DFT results

compound & symmetry & system & functional & remark & result & measured \\
\hline
tetragonal Zr$_2$RhAu & P4/mmm & - & PET-MAD-S 1.6 (machine-learned potential) & doubtful: it relaxed to a cell whose proportions differ from the given one's by over 8% & volume 19 Å³/atom & - \\
tetragonal K$_5$LiO$_2$Po & P4/mmm & - & PBEsol & - & mean electron effective mass 0.33 m_e & - \\
tetragonal Ti$_3$Co$_2$Ga & P4/mmm & - & HSE06 & - & volume 14 Å³/atom & - \\
MgCuO2 & Cmme & +3% uniaxial strain along [010] & HSE06 & - & lowest optical phonon at the zone centre (negative if imaginary) -273.4 cm⁻¹ & - \\
4H-ZnS & P63mc & -0.8% uniaxial strain along [0001] & r2SCAN & - & mean transverse strain 0.183 % & - \\
tetragonal MgGa$_2$SiN$_4$ & I-42m & - & PBEsol & - & lowest optical phonon at the zone centre (negative if imaginary) 205.3 cm⁻¹; mean lattice thermal conductivity at 300 K 76.25 W/(m K); lattice thermal conductivity across the c axis at 300 K 78.97 W/(m K); mean lattice thermal conductivity at 300 K with a single isotope of each element 81.04 W/(m K) & - \\
tetragonal ordered AlAs$_{0.6}$Sb$_{0.4}$ & I-4m2 & - & PET-OMAD-S+D3(BJ) (machine-learned potential) & - & volume 24 Å³/atom & - \\
trigonal ordered Hf$_{0.75}$Zr$_{0.25}$Se$_2$ & P-3m1 & at 1 GPa & optB86b-vdW & - & computed smallest direct gap 0.989 eV & - \\
cubic PtLiAgSb & F-43m & - & r2SCAN & - & density of states within about 0.2 eV of the Fermi level 0.279 states/eV per atom; mean Fermi velocity 8.780 10⁵ m/s & - \\
monoclinic ordered AgAlS$_{0.5}$Te$_{0.5}$Se & C2 & +0.5% biaxial strain in the (001) plane & r²SCAN+D4 & - & computed smallest direct gap 1.794 eV & - \\
hexagonal Rb$_3$AgTe & P6$_3$/m & - & SevenNet-l3i5 (machine-learned potential) & without LO-TO splitting & highest zone-center phonon frequency 166 cm-1 & - \\
LaNiBi2 & P4/nmm & - & r2SCAN & - & density 9.701 g/cm³; mean distance to the nearest neighbour 2.948 Å; lattice constant a 4.587 Å; lattice constant c 10.01 Å; mean distance from the Ni site to its 4 nearest neighbours 2.643 Å & - \\
AgCuZnGeTe4 & I-4 & -1.5% biaxial strain in the (001) plane & r²SCAN-L & - & computed band gap 0.0 eV & - \\
AlGaV2O8 & C2/m & - & MS-B86bl & - & volume 12 Å³/atom & - \\
Cd2Mg2SSe3 & Amm2 & - & PBEsol & - & transverse speed of sound in a polycrystal 1.906 km/s; elastic Debye temperature 215.2 K & - \\
Al3Y2GaN6 & P-6m2 & - & r2SCAN & - & volume 13 Å³/atom & - \\
Zr2TiAu & P4/mmm & +1.6% biaxial strain in the (100) plane & PET-OMat-S (machine-learned potential) & - & energy relative to the unstrained cell 5.830 meV/atom; mean in-plane stress, positive in tension 2.874 GPa & - \\
monoclinic HfZr$_2$WN$_4$ & P2/m & - & PBEsol & - & computed band gap 0.0 eV & - \\
rhombohedral Sb$_2$Se$_2$Te & R-3m & -3% uniaxial strain along [11-20], other dimensions held & r²SCAN+D3(BJ) & - & energy relative to the unstrained cell 7.329 meV/atom; uniaxial stress, positive in tension -2.801 GPa & - \\
monoclinic Ca$_5$As$_5$P$_3$ & Cm & - & r2SCAN & - & mean distance from P to its nearest neighbour 2.191 Å; mean distance from As to its nearest neighbour 2.287 Å & - \\
trigonal CdSe & P3$_1$21 & - & PBEsol & doubtful & volume 25 Å³/atom & CdSe (P63mc): volume = 28.05 Å³/atom (diffraction) \\
tetragonal MgGa$_4$ & I4/m & - & BLYP & - & formation energy 0.0 eV/atom & - \\
tetragonal ordered Hf$_{0.5}$Ti$_{0.5}$Al & P4/mmm & - & PBEsol & - & elastic Debye temperature 406.1 K & - \\
Ti2Ru3IrAl2 & I-4m2 & - & AM05 & - & formation energy -0.8 eV/atom & - \\